First-principles data

Task: estimate the vdW-DF2 result for Na3Sn2ClF6 (space group R-3c).
Answer: formation enthalpy -2.7 eV/atom

Task: estimate the DFT-PBEsol result for cubic Laves phase HoRh₂.
Answer: formation enthalpy -0.7 eV/atom

Q: What does optB88-vdW give for RbCuZrSe₃ (space group Cmcm, #63)?
A: The formation enthalpy is -1.2 eV/atom.

Task: estimate the revTPSS result for Heusler Rh₂MnGe (space group Fm-3m, #225).
Answer: formation enthalpy -0.5 eV/atom

Task: estimate the PBE+D3 result for cubic NiO (remark: D3 may have made this false).
Answer: formation enthalpy -0.7 eV/atom
Measurements on it find a formation enthalpy of -244 kJ/mol (298 K).

Q: What does r2SCAN+D4 give for D019 YAl₃?
A: The formation enthalpy is -0.5 eV/atom.
Experiment gives YAl3 (P63/mmc) a formation enthalpy of -186 kJ/mol (give or take 0.019, at 298 K, by high-temperature Calvet calorimetry).

Task: estimate the optB88-vdW result for monoclinic NaSbS2 (space group C2/c).
Answer: formation enthalpy -0.8 eV/atom

Task: estimate the B3LYP result for L12 PtCu₃.
Answer: formation enthalpy -0.2 eV/atom
In the lab, it shows a formation enthalpy of -43.19 kJ/mol (powder, direct synthesis calorimetry).